First-principles data

compound; symmetry; case; lab value; theory; remark; result
TaNbMo2; Fm-3m; -; -; GGA-PBE; -; formation energy -0.15 eV per atom
CaF₂; Fm-3m, no. 225; +1% isotropic strain within the (111) plane; -; GGA-PBEsol; -; mean electron effective mass 0.55 electron masses
Ca₂AsI; R-3m, no. 166; -; -; GGA-PBEsol; -; elastic Debye temperature 246.9 K
C15 YIr₂; -; -; -; GGA-PBE; -; density of states within about 0.2 eV of the Fermi level 0.598 states/eV per atom
TaTi3C4; Pm-3m; -; -; GGA-PBEsol; doubtful; energy of mixing from TaC and TiC in the Fm-3m structure -55.04 meV/atom
rutile RhO₂; -; at the lattice parameters of IrO₂; -; r²SCAN; -; density of states within about 0.2 eV of the Fermi level 0.627 states/eV per atom
Nb₂WCN₂; P-6m2, no. 187; -; -; r²SCAN; -; "density of states within about 0.2 eV of the Fermi level 0.233 states/eV per atom; Drude plasma energy (mean over directions) 2.060 eV; Drude plasma energy (in the basal plane) 2.466 eV; Drude plasma energy (along c) 0.752 eV; resistivity times mean free path, ρλ (mean over directions) 33.55 10⁻¹⁶ Ω m²; resistivity times mean free path, ρλ (in the basal plane) 23.32 10⁻¹⁶ Ω m²"
rock-salt RbI; Fm-3m; -; band gap = 6.1 eV (rocksalt); GW (G0W0 from PBE); -; computed smallest direct gap 6.201 eV
rock-salt BaS; Fm-3m, no. 225; -2.4% isotropic strain within the (110) plane; unstrained BaS (NaCl type, Fm-3m): smallest direct gap = 3.94 eV (single crystal, 2 K, direct gap at X point); GW (G0W0 from PBE); -; computed smallest direct gap 3.362 eV
TaRuRhAl; P4mm, no. 99; -; -; r²SCAN; -; "resistivity times mean free path, ρλ (in the basal plane) 11.60 10⁻¹⁶ Ω m²; resistivity times mean free path, ρλ (along c) 9.030 10⁻¹⁶ Ω m²"
Ti₂Ga; P6₃/mmc, no. 194; -; formation enthalpy = -117 kJ/mol, or -0.4042 eV/atom (powder, 298 K, direct synthesis calorimetry); GGA-PBE; doubtful: it includes the strain energy of another functional's geometry; formation energy -0.39 eV per atom
RuCuAl; I4mm, no. 107; -; -; GGA-PBEsol; -; "density 8.264 g/cm³; mean distance to the nearest neighbour 2.534 Å; lattice constant a 2.979 Å; lattice constant c 8.674 Å; mean distance from the Ru site to its 14 nearest neighbours 2.728 Å"
NaNGeO; R3m, no. 160; -; -; MACE-MPA-0 (machine-learned potential); without LO-TO splitting; highest zone-center phonon frequency 879 cm⁻¹
Ni3PdIn2; P-6m2; -; -; r²SCAN; -; "density of states within about 0.2 eV of the Fermi level 0.799 states/eV per atom; Drude plasma energy (mean over directions) 3.758 eV; Drude plasma energy (in the basal plane) 3.995 eV; Drude plasma energy (along c) 3.234 eV; resistivity times mean free path, ρλ (mean over directions) 11.93 10⁻¹⁶ Ω m²; resistivity times mean free path, ρλ (in the basal plane) 10.68 10⁻¹⁶ Ω m²"
CaCN2; R-3m; -; formation enthalpy = -85 kcal/mol (298 K); PET-MAD-S 1.6 (machine-learned potential); -; formation energy -1.08 eV per atom
ordered Si₀.₅Ge₀.₂₅Sn₀.₂₅; Pmm2, no. 25; -; -; r²SCAN; -; lowest optical phonon at the zone centre (negative if imaginary) 86.84 cm⁻¹
NaCl-type BaSe; -; at a pressure of 4 GPa; BaSe (Fm-3m) at ambient pressure: band gap = 3.7 eV; HSE06@PBE; -; computed band gap 2.53 eV
Li2CP2; I4/mmm; -; -; PET-OMat-S (machine-learned potential); -; volume 24.2 Å³ per atom
B2 BePd; Pm-3m, no. 221; -; -; PET-OMAD-S (machine-learned potential); without LO-TO splitting; highest zone-center phonon frequency 381 cm⁻¹
Mo; -; under uniaxial strain of +3% in the [111] direction; unstrained Mo (Im-3m): resistivity = 5.17 μΩ cm (273 K), resistivity = 5 μΩ cm, electron–phonon coupling constant = 0.41 (by McMillan's formula, inverted McMillan formula from Tc and the Debye temperature); GGA-PBEsol; -; "resistivity from phonons at 300 K (in the basal plane) 5.586 μΩ cm; resistivity from phonons at 300 K (along c) 5.572 μΩ cm; electron-phonon coupling constant λ 0.441; electrons' mean free path at 300 K 12.23 nm"
ScInN2; P-4m2; +1% biaxial strain in the (001) plane, other dimensions held; -; optB88-vdW; -; hole mass (harmonic mean over directions) 1.135 m_e
full-Heusler YPd₂Pb; -; -; -; PET-OMAD-S (machine-learned potential); -; lowest optical phonon at the zone centre (negative if imaginary) 66.44 cm⁻¹
Li₂CGe; P6₃/mmc, no. 194; -; -; AM05; without LO-TO splitting; highest zone-center phonon frequency 601 cm⁻¹
L12 TiPd₃; -; under uniaxial strain of -1.6% in the [001] direction; unstrained TiPd3 (Pm-3m): volume = 13.94 Å³/atom (diffraction); MEAM (force field); -; volume 14.9 Å³ per atom